{"formula": "Al2CuNi3", "sg": "P3m1", "case": "biaxial ε_∥ = +2.4%, (11-20) plane", "xc": "HSE06", "mean atomic volume [Å3/atom]": 12.3}
{"formula": "Zn2Be2MgS5", "sg": "R3m", "xc": "PBEsol", "mean atomic volume [Å3/atom]": 17.8}
{"formula": "HfCd", "sg": "P4/nmm", "xc": "SevenNet-l3i5 (machine-learned potential)", "mean atomic volume [Å3/atom]": 22.0}
{"formula": "TiWO5", "sg": "Amm2", "xc": "r2SCAN", "mean atomic volume [Å3/atom]": 13.0}
{"formula": "TiS2", "sg": "R-3m", "case": "at 2 GPa", "measured": "TiS2 (C2/m) at ambient pressure: volume = 39.12 Å³/atom (diffraction)", "xc": "BEEF-vdW", "mean atomic volume [Å3/atom]": 20.5}
{"formula": "Ga5In3N5As3", "sg": "Pmm2", "xc": "MACE-MPA-0 (machine-learned potential)", "remark": "doubtful: it relaxed to a cell whose proportions differ from the given one's by over 8%", "mean atomic volume [Å3/atom]": 17.1}
{"formula": "InCuI4", "sg": "C2/m", "xc": "r2SCAN+D3(BJ)", "mean atomic volume [Å3/atom]": 33.5}
{"formula": "MnTlAgTe2", "sg": "F222", "case": "at 2 GPa", "xc": "HSE06", "mean atomic volume [Å3/atom]": 27.9}
{"formula": "ordered In0.875Ga0.125Sb", "sg": "P-4m2", "case": "+0.8% [110] uniaxial strain", "xc": "PBEsol", "mean atomic volume [Å3/atom]": 34.0}
{"formula": "Bi3Mg4Rb", "sg": "P4/mmm", "xc": "LDA", "mean atomic volume [Å3/atom]": 31.1}
{"formula": "Cd2MgCl6", "sg": "C2/m", "xc": "rVV10", "mean atomic volume [Å3/atom]": 24.4}
{"formula": "Y3PdZn2", "sg": "P4/mmm", "case": "+1.2% uniaxial strain along [001]", "xc": "PBEsol", "mean atomic volume [Å3/atom]": 21.4}
{"formula": "PuSi3", "sg": "P4/mmm", "xc": "r2SCAN", "mean atomic volume [Å3/atom]": 16.3}
{"formula": "La4SbS7", "sg": "P-4m2", "xc": "HISS", "mean atomic volume [Å3/atom]": 23.5}
{"formula": "MnMg3N2O", "sg": "P4/mmm", "xc": "CHGNet 0.3.0 (machine-learned potential)", "mean atomic volume [Å3/atom]": 11.2}
{"formula": "Rb2CuNiCl6", "sg": "P-3m1", "case": "+2% biaxial strain in the (0001) plane", "xc": "PBEsol", "remark": "doubtful", "mean atomic volume [Å3/atom]": 24.4}
{"formula": "CuNi2Co7", "sg": "P3m1", "case": "-1.2% [0001] uniaxial strain", "xc": "EAM (force field)", "mean atomic volume [Å3/atom]": 11.1}
{"formula": "C16H24B2P2", "sg": "P-1", "case": "at 1 GPa", "measured": "C16H24B2P2 (P-1) at ambient pressure: volume = 9.55 Å³/atom (99 K, diffraction)", "xc": "rVV10", "mean atomic volume [Å3/atom]": 8.7}
{"formula": "TaSTe", "sg": "F-43m", "xc": "r2SCAN", "mean atomic volume [Å3/atom]": 24.8}
{"formula": "Sn2ZrS4Se2", "sg": "C2/m", "case": "biaxial ε_∥ = +1.5%, (001) plane", "xc": "rev-vdW-DF2", "mean atomic volume [Å3/atom]": 24.4}
{"formula": "InYb3C", "sg": "Pm-3m", "case": "-1.5% [111] uniaxial strain", "xc": "r2SCAN", "remark": "doubtful: two programs disagree under PBEsol", "mean atomic volume [Å3/atom]": 24.5}
{"formula": "Cd10SSeTe8", "sg": "C2/m", "xc": "PET-OMat-S (machine-learned potential)", "mean atomic volume [Å3/atom]": 27.8}
{"formula": "AuAg12Sb3", "sg": "Fmm2", "xc": "PBEsol", "mean atomic volume [Å3/atom]": 18.1}
{"formula": "ordered Zn0.5Hg0.5Se0.5Te0.5", "sg": "P3m1", "xc": "r2SCAN", "mean atomic volume [Å3/atom]": 29.0}